First-principles data

crystal & symmetry & case & experimental value & method & remark & calculated minimum direct band gap [eV] \\
\hline
SnS2 & - & sheet & - & HSE06@PBE & - & 2.754 \\
ZrO2 & Pbcn & - & ZrO2 (monoclinic, P21/c): smallest direct gap = 5.3 eV (electron energy loss spectroscopy) & PBEsol0 & - & 6.592 \\
Cd2Zn2S3Se & P3m1, #156 & uniaxially strained by +1.2% along [1-100] & - & HSE06@PBE & - & 1.621 \\
HfSSe & C2/m & at 3 GPa & - & PBE+D3(BJ) & doubtful: the gap is so narrow that the bands may be crossed or inverted & 0.040 \\
YLuO3 & R3c, #161 & uniaxially strained by -0.75% along [11-20] & - & PBE0 & - & 6.841 \\
Cs2Na2OBr2 & I4/mmm, #139 & - & - & LDA & - & 0.605 \\
CsRbSn2Br6 & P4/mmm & - & - & PBE & - & 0.662 \\
Pb2ZrTiO6 & Pmm2, #25 & biaxially strained by +1% in the (010) plane & - & r²SCAN & - & 2.686 \\